Simulation summary

r2SCAN+rVV10 gives FeCoGa2 [C2/m] (remark: doubtful: it relaxed to a cell whose proportions differ from the given one's by over 8%) a DOS near EF (about ±0.4 eV) of 0.357 states/eV per atom, a spin polarization near the Fermi level of -9.38 % and a maximum local spin moment of 2.138 μB.
PBEsol predicts that LiCuHgPbTe4 [#82] has a DOS near EF (about ±0.4 eV) of 0.312 states/eV per atom, a Hill shear modulus of 11.01 GPa, a polycrystalline Young's modulus (Hill) of 29.86 GPa, a highest zone-center phonon frequency of the computed cell of 344.1 cm⁻¹, a mixing enthalpy with respect to I-42m Cu2HgPbTe4 and I-42m Li2HgPbTe4 of -3.359 meV/atom and a polycrystalline Poisson's ratio ν (Hill average) of 0.356.
PBEsol gives Co2HfSi2 [#69] (remark: doubtful: it relaxed to a cell whose proportions differ from the given one's by over 8%) a DOS near EF (about ±0.4 eV) of 0.550 states/eV per atom.
PBEsol gives Cs2PbClI4Br [#107] a DOS near EF (about ±0.4 eV) of 0.396 states/eV per atom and a highest zone-center phonon frequency of the computed cell of 203.3 cm⁻¹.
PBEsol gives η-Mn3N2 [I4/mmm] (-1.5% biaxial strain in the (001) plane) (remark: doubtful: the cells may be in different spin or electronic states, so their differences needn't come from the stated change) a DOS near EF (about ±0.4 eV) of 0.645 states/eV per atom, a highest zone-center phonon frequency of the computed cell of 590.4 cm⁻¹, a maximum local spin moment of 2.418 μB and an E_strained − E_unstrained of 5.027 meV/atom. When unstrained Mn3N2 (I4/mmm) is measured, the ordered moment is 3.4 μB (for Mn, 11 K, neutron powder diffraction).
PBEsol predicts that TaTi5C4Si2 [#156] has a DOS near EF (about ±0.4 eV) of 0.299 states/eV per atom, a Hill shear modulus of 146.2 GPa, a polycrystalline Young's modulus (Hill) of 355.3 GPa, a c11 of 381.1 GPa, a c12 of 107.7 GPa and a c13 of 128.4 GPa.
r2SCAN+rVV10 predicts that Ti10CdIn [C2/m] (-2% uniaxial strain along [100]) has a DOS near EF (about ±0.4 eV) of 1.222 states/eV per atom.
LDA gives SnGeSi4 [#156] (-1.6% uniaxial deformation along [0001]) a DOS near EF (about ±0.4 eV) of 0.074 states/eV per atom, an E_strained − E_unstrained of 2.817 meV/atom and a uniaxial stress (tension positive) of -2.583 GPa.
rVV10 gives Au9InSb2 [#164] (remark: doubtful) a DOS near EF (about ±0.4 eV) of 0.339 states/eV per atom.
r²SCAN predicts that VPtSi [#62] (remark: not the ground state) has a DOS near EF (about ±0.4 eV) of 0.502 states/eV per atom, a spin polarization near the Fermi level of 24.06 % and a maximum local spin moment of 1.081 μB.
r2SCAN+D3(BJ) gives Sc6Se3TeO2 [#12] a DOS near EF (about ±0.4 eV) of 0.524 states/eV per atom and a mixing enthalpy with respect to R-3m Sc2SeTe and R-3m Sc2SeO of 179.5 meV/atom.
LDA+U gives Gd6Ga2CO [#225] a DOS near EF (about ±0.4 eV) of 0.393 states/eV per atom, a spin polarization near the Fermi level of 1.16 % and a maximum local spin moment of 6.959 μB.